DFT (PBEsol) run on PdRuF6 (R-3), +0.5% biaxial strain in the (0001) plane (remark: doubtful: a reported test of magnetic order or of stability may not show what is said of it) finished: largest spin moment on one atom = 1.052 μB
PBEsol+U run on Ba2V3O9 (P21) finished: largest spin moment on one atom = 1.008 μB
WC run on YCrF6 (R-3), -4.5% biaxial strain in the (0001) plane finished: largest spin moment on one atom = 2.691 μB
r²SCAN0 run on nickel orthosilicate (Fd-3m) finished: largest spin moment on one atom = 1.755 μB; vs observed: Ni2SiO4 (Pnma): ordered moment = 2.08 μB (for Ni, 2 K, neutron powder diffraction)